First-principles data

HSE06 predicts that MgCd<sub>3</sub>Se<sub>3</sub>Te (#38) has a CBM effective mass of 0.14 m₀. HSE06+D3(BJ) predicts that C<sub>18</sub>H<sub>8</sub>N<sub>4</sub>O<sub>2</sub> (#12) (under an applied pressure of 4 GPa) has a calculated smallest direct gap of 2.532 eV. r2SCAN predicts that CaPb2Hf3O9 (Cmmm) (remark: doubtful) has a harmonic mean of the directional hole effective masses of 1.647 m₀. r²SCAN+rVV10 predicts that C<sub>6</sub>H<sub>18</sub>Cr<sub>2</sub>N<sub>12</sub> (#148) (-0.8% uniaxial strain parallel to [1-100]) (remark: doubtful) has a CBM effective mass of 3.90 m₀. HSE06+D3 gives C<sub>6</sub>H<sub>7</sub>FO<sub>3</sub> (#1) a CBM effective mass of 1.49 m₀. HSE06 predicts that TaWCo<sub>3</sub>Ni<sub>3</sub> (#38) has a bulk modulus B<sub>0</sub> of 281 GPa. r2SCAN predicts that NbTiCo<sub>10</sub> (#148) (remark: doubtful) has a net magnetization of 1.11 μB per atom. PET-OMAD-S+D3(BJ) (machine-learned potential) gives tetradymite-type Sb<sub>2</sub>SeTe<sub>2</sub> ((11-20) plane strained biaxially by -3%) a mean atomic volume of 27.1 A^3/atom. Measurements on unstrained Sb2SeTe2 (R-3m) find a volume of 30.32 Å³/atom (302 K, diffraction). r²SCAN+rVV10 gives MgLa3O (Pmmm) (remark: doubtful: it includes the strain energy of another functional's geometry) a formation energy of -1.26 eV atom⁻¹. r2SCAN predicts that CaMgPt<sub>4</sub> (#216) (remark: doubtful: it includes the strain energy of another functional's geometry) has a formation energy of -0.79 eV atom⁻¹. PET-OMat-S (machine-learned potential) gives MgAl<sub>3</sub> (#139) (fixed VAl<sub>3</sub> cell) a c<sub>44</sub> of 50.05 GPa, a ν<sub>H</sub> of 0.324, a polycrystalline longitudinal elastic wave velocity v<sub>l</sub> of 8.233 km/s, an aggregate shear-wave velocity V<sub>S</sub> of 4.206 km/s and a Θ<sub>D</sub> (elastic) of 572.5 K. PBEsol predicts that TaMo8 (I4/mmm) has a mean atomic volume of 15.5 A^3/atom.